Task: estimate the LAK result for GaBP2 (P-4m2).
Answer: computed minimum direct energy gap 1.346 eV

Q: What does HSE06@PBE give for rock-salt strontium telluride (Fm-3m) (+1.2% biaxial strain in the (111) plane)?
A: The computed minimum direct energy gap is 3.197 eV.
In experiments on unstrained SrTe (Fm-3m), the smallest direct gap is 3.6 eV (optical spectroscopy).

Q: What does HSE06@PBE give for alpha-quartz SiO2 (P3121) (-2.4% biaxial strain in the (0001) plane)?
A: The computed minimum direct energy gap is 8.065 eV.
Experimentally, unstrained SiO2 (P42/mnm) has an optical gap of 8.75 eV (single crystal, 290 K, optical absorption threshold).

Q: What does DFT (PBEsol) give for ordered Cd0.5Mg0.5Te (P3m1)?
A: The computed minimum direct energy gap is 1.269 eV.

Q: What does HSE06@PBE give for wurtzite silicon carbide (+3% biaxial strain in the (0001) plane)?
A: The computed minimum direct energy gap is 4.633 eV.
In experiments on unstrained SiC (3C, F-43m), the smallest direct gap is 6.0 eV (298 K).

Q: What does rSCAN give for cubic indium phosphide (F-43m) (at 4 GPa)?
A: The computed minimum direct energy gap is 1.322 eV.
In experiments on InP (F-43m) at ambient pressure, the band gap is 1.34 eV (298 K).

Q: What does r²SCAN+D4 give for KO3Br (R3m) (+3.6% biaxial strain in the (0001) plane)?
A: The computed minimum direct energy gap is 4.250 eV.

Task: estimate the DFT (PBEsol) result for ferroelectric sodium nitrite (+2.25% shear strain between [010] and [100]).
Answer: computed minimum direct energy gap 2.574 eV
In the lab, unstrained NaNO2 (Imm2) shows an optical gap of 3.14 eV (single crystal, 298 K, approximate, optical absorption edge).

Q: What does GW (G₀W₀@PBEsol) give for ScInN2 (P-4m2) (-1.2% uniaxial strain along [001])?
A: The computed minimum direct energy gap is 2.802 eV.

Task: estimate the DFT-LDA result for half-Heusler TiNiSi (+1.2% uniaxial strain along [001]).
Answer: computed minimum direct energy gap 1.185 eV

Task: estimate the HSE06@PBE result for rutile germania (+0.75% biaxial strain in the (001) plane).
Answer: computed minimum direct energy gap 3.329 eV
When unstrained GeO2 (rutile, P42/mnm) is measured, the band gap is 4.68 eV.

Q: What does DFT (PBE) give for antifluorite beryllium carbide (-0.8% biaxial strain in the (001) plane)?
A: The computed minimum direct energy gap is 4.051 eV.